Simulation summary

We ran r²SCAN on rock-salt TiN (Fm-3m) and found that its elastic tensor component C44 is 177.2 GPa, its polycrystalline Poisson's ratio ν (Hill average) is 0.224, its longitudinal sound speed in the polycrystalline material is 10.20 km/s, its isotropic aggregate V_S is 6.078 km/s and its Θ_D (elastic) is 944.9 K. In experiments on it, the C44 is 163 GPa (cubic), the Poisson's ratio is 0.25, the longitudinal speed of sound is 9.4 km/s (Brillouin scattering), the transverse speed of sound is 5.72 km/s (Brillouin scattering) and the Debye temperature is 636 K (B1, calorimetric, computed per mole of metal atoms only, low-temperature specific heat).
When CaH12O6I2 (P321, #150) is calculated with SevenNet-l3i5 (machine-learned potential), the elastic tensor component C44 is 8.25 GPa, the polycrystalline Poisson's ratio ν (Hill average) is 0.286, the longitudinal sound speed in the polycrystalline material is 3.226 km/s, the isotropic aggregate V_S is 1.767 km/s and the Θ_D (elastic) is 252.0 K.
When Fe4Pd (R-3m, #166) is calculated with EAM (force field), the elastic tensor component C44 is 60.67 GPa, the polycrystalline Poisson's ratio ν (Hill average) is 0.328, the longitudinal sound speed in the polycrystalline material is 5.558 km/s, the isotropic aggregate V_S is 2.813 km/s and the Θ_D (elastic) is 408.0 K.
We ran EAM (force field) on FeMo2 (P-3m1) (P-3m1 order with 67% unlike pairs) and found that its elastic tensor component C44 is 93.44 GPa, its polycrystalline Poisson's ratio ν (Hill average) is 0.287, its longitudinal sound speed in the polycrystalline material is 5.920 km/s, its isotropic aggregate V_S is 3.236 km/s and its Θ_D (elastic) is 441.8 K.
When SnSiGe2 (P-4m2, #115) is calculated with PBEsol, the elastic tensor component C44 is 49.41 GPa.
When PrLiOS (P4/nmm, #129) is calculated with CHGNet 0.3.0 (machine-learned potential), the elastic tensor component C44 is 16.90 GPa, the polycrystalline Poisson's ratio ν (Hill average) is 0.341, the longitudinal sound speed in the polycrystalline material is 4.337 km/s, the isotropic aggregate V_S is 2.128 km/s and the Θ_D (elastic) is 275.1 K.
When Zr3VC2N2 (R3m, #160) is calculated with PET-OMAD-S (machine-learned potential), the elastic tensor component C44 is 174.0 GPa, the polycrystalline Poisson's ratio ν (Hill average) is 0.241, the longitudinal sound speed in the polycrystalline material is 7.951 km/s, the isotropic aggregate V_S is 4.646 km/s and the Θ_D (elastic) is 683.3 K.
When Ba2TiMoO6 (P4/mmm, #123) is calculated with PET-OMAD-S (machine-learned potential), the elastic tensor component C44 is 95.39 GPa, the polycrystalline Poisson's ratio ν (Hill average) is 0.265, the longitudinal sound speed in the polycrystalline material is 6.844 km/s, the isotropic aggregate V_S is 3.868 km/s and the Θ_D (elastic) is 548.1 K.
When Ga3InO6 (R3) is calculated with MACE-MPA-0 (machine-learned potential), the elastic tensor component C44 is 65.59 GPa, the polycrystalline Poisson's ratio ν (Hill average) is 0.315, the longitudinal sound speed in the polycrystalline material is 6.542 km/s, the isotropic aggregate V_S is 3.398 km/s and the Θ_D (elastic) is 513.3 K.
When InAlBi2 (R-3m, #166) is calculated with PET-OMAD-S (machine-learned potential), the elastic tensor component C44 is 29.78 GPa, the polycrystalline Poisson's ratio ν (Hill average) is 0.349, the longitudinal sound speed in the polycrystalline material is 2.860 km/s, the isotropic aggregate V_S is 1.379 km/s and the Θ_D (elastic) is 152.6 K.
When BiPS4 (bismuth tetrathiophosphate) (I-4, #82) is calculated with PET-OMAD-S+D3(BJ) (machine-learned potential), the elastic tensor component C44 is 19.26 GPa, the polycrystalline Poisson's ratio ν (Hill average) is 0.322, the longitudinal sound speed in the polycrystalline material is 3.797 km/s, the isotropic aggregate V_S is 1.945 km/s and the Θ_D (elastic) is 232.4 K.
We ran PET-OMAD-S (machine-learned potential) on Cd2ZnTe3 (P3m1) and found that its elastic tensor component C44 is 15.12 GPa, its polycrystalline Poisson's ratio ν (Hill average) is 0.326, its longitudinal sound speed in the polycrystalline material is 3.350 km/s, its isotropic aggregate V_S is 1.702 km/s and its Θ_D (elastic) is 178.6 K.
When MgZrH6 (R-3m, #166) is calculated with PET-OMAD-S (machine-learned potential), the elastic tensor component C44 is 50.25 GPa, the polycrystalline Poisson's ratio ν (Hill average) is 0.244, the longitudinal sound speed in the polycrystalline material is 6.815 km/s, the isotropic aggregate V_S is 3.966 km/s and the Θ_D (elastic) is 693.0 K.
When CsCl-type LiPb is calculated with r²SCAN+D3(BJ), the elastic tensor component C44 is 18.58 GPa, the polycrystalline Poisson's ratio ν (Hill average) is 0.347, the longitudinal sound speed in the polycrystalline material is 2.620 km/s, the isotropic aggregate V_S is 1.268 km/s and the Θ_D (elastic) is 152.6 K.
We ran PET-OMat-S (machine-learned potential) on ZrNbGeSi (R3m) and found that its elastic tensor component C44 is 93.72 GPa, its polycrystalline Poisson's ratio ν (Hill average) is 0.338, its longitudinal sound speed in the polycrystalline material is 5.469 km/s, its isotropic aggregate V_S is 2.707 km/s and its Θ_D (elastic) is 340.0 K.
We ran PET-OMat-S+D3(BJ) (machine-learned potential) on ZrTiCo2As2 (P-4m2, #115) and found that its elastic tensor component C44 is 88.27 GPa, its polycrystalline Poisson's ratio ν (Hill average) is 0.257, its longitudinal sound speed in the polycrystalline material is 6.180 km/s, its isotropic aggregate V_S is 3.533 km/s and its Θ_D (elastic) is 472.8 K.
We ran MACE-MPA-0 (machine-learned potential) on HfCoB (P-62m, #189) and found that its elastic tensor component C44 is 133.1 GPa.
When ScGaN2 (R-3m, #166) (on the lattice of ScAlN2) is calculated with SevenNet-0 (machine-learned potential), the elastic tensor component C44 is 114.6 GPa.
We ran PBE on wurtzite indium monoantimonide (remark: doubtful) and found that its elastic tensor component C44 is 15.60 GPa, its polycrystalline Poisson's ratio ν (Hill average) is 0.288, its hardness (Vickers, empirical estimate) is 2.829 GPa, its longitudinal sound speed in the polycrystalline material is 3.398 km/s, its isotropic aggregate V_S is 1.855 km/s and its Θ_D (elastic) is 186.4 K. Experimentally, InSb (F-43m) has a Poisson's ratio of 0.298 (isotropic average of measured elastic constants), a Knoop hardness of 2.16 GPa, a longitudinal speed of sound of 3.4 km/s, a transverse speed of sound of 1.91 km/s (293 K) and a Debye temperature of 207 K.
When BaCdBiF (P4/nmm) is calculated with r²SCAN (remark: doubtful: the cell is unstable against strain in DFT), the elastic tensor component C44 is 15.34 GPa.
When InGaSe2 (R3m, #160) is calculated with SevenNet-l3i5+D3(BJ) (machine-learned potential), the elastic tensor component C44 is 7.06 GPa.
When Al2CS (P3m1, #156) is calculated with MACE-MPA-0 (machine-learned potential), the elastic tensor component C44 is 34.45 GPa, the polycrystalline Poisson's ratio ν (Hill average) is 0.277, the longitudinal sound speed in the polycrystalline material is 8.335 km/s, the isotropic aggregate V_S is 4.629 km/s and the Θ_D (elastic) is 613.6 K.
When bcc molybdenum is calculated with PBE, the elastic tensor component C44 is 99.56 GPa, the polycrystalline Poisson's ratio ν (Hill average) is 0.304, the longitudinal sound speed in the polycrystalline material is 6.432 km/s, the isotropic aggregate V_S is 3.410 km/s and the Θ_D (elastic) is 452.1 K. In experiments on it, the C44 is 109.2 GPa (single crystal, 273 K), the Poisson's ratio is 0.3 (bcc, 298 K), the longitudinal speed of sound is 6475 m/s, or 6.475 km/s (293 K), the transverse speed of sound is 3.41 km/s (bcc, at 2.25 MHz) and the Debye temperature is 380 K (bcc, 298 K).
We ran MACE-MPA-0 (machine-learned potential) on CoCu3 (P-6m2) and found that its elastic tensor component C44 is 43.81 GPa, its polycrystalline Poisson's ratio ν (Hill average) is 0.335, its longitudinal sound speed in the polycrystalline material is 4.812 km/s, its isotropic aggregate V_S is 2.396 km/s and its Θ_D (elastic) is 352.8 K.
When Zn2SeTe (P3m1, #156) is calculated with PET-MAD-S 1.6 (machine-learned potential), the elastic tensor component C44 is 22.04 GPa, the polycrystalline Poisson's ratio ν (Hill average) is 0.287, the longitudinal sound speed in the polycrystalline material is 4.002 km/s, the isotropic aggregate V_S is 2.187 km/s and the Θ_D (elastic) is 246.3 K.
When rock-salt HfN (Fm-3m) is calculated with r²SCAN, the elastic tensor component C44 is 127.4 GPa, the polycrystalline Poisson's ratio ν (Hill average) is 0.258, the longitudinal sound speed in the polycrystalline material is 6.092 km/s, the isotropic aggregate V_S is 3.479 km/s and the Θ_D (elastic) is 510.3 K. As measured, it has a C44 of 150 GPa (295 K, neutron scattering), a Poisson's ratio of 0.25 (cubic) and a Debye temperature of 421 K (B1, calorimetric, computed per mole of metal atoms, not per mole of all atoms, low-temperature specific heat).
When Mo3Fe3In2 (R-3m, #166) is calculated with MACE-MPA-0 (machine-learned potential), the elastic tensor component C44 is 26.23 GPa, the polycrystalline Poisson's ratio ν (Hill average) is 0.424, the longitudinal sound speed in the polycrystalline material is 4.422 km/s, the isotropic aggregate V_S is 1.607 km/s and the Θ_D (elastic) is 219.4 K.
When Na2SnTeO6 (R-3, #148) is calculated with PET-OMat-S+D3(BJ) (machine-learned potential), the elastic tensor component C44 is 58.83 GPa.
We ran EAM (force field) on Fe3CoPtNi (P4mm, #99) (remark: doubtful: it relaxed to a cell whose proportions differ from the given one's by over 8%) and found that its elastic tensor component C44 is 120.6 GPa.
When TaC (F-43m) is calculated with PBEsol, the elastic tensor component C44 is 85.55 GPa, the polycrystalline Poisson's ratio ν (Hill average) is 0.347, the longitudinal sound speed in the polycrystalline material is 5.434 km/s, the isotropic aggregate V_S is 2.631 km/s and the Θ_D (elastic) is 367.1 K. Measurements on TaC (Fm-3m) find a Poisson's ratio of 0.24 (experiment of Brown et al. 1966). Measurements on TaC (rock salt, Fm-3m) find a Debye temperature of 590 K (powder, calorimetric, specific heat).
When SnGe3Si8 (P3m1, #156) is calculated with MACE-MPA-0 (machine-learned potential), the elastic tensor component C44 is 35.38 GPa, the polycrystalline Poisson's ratio ν (Hill average) is 0.269, the hardness (Vickers, empirical estimate) is 6.196 GPa, the longitudinal sound speed in the polycrystalline material is 6.109 km/s, the isotropic aggregate V_S is 3.432 km/s and the Θ_D (elastic) is 404.0 K.
When Mn2FePd9 (P4/mmm, #123) is calculated with SevenNet-0 (machine-learned potential), the elastic tensor component C44 is 56.27 GPa.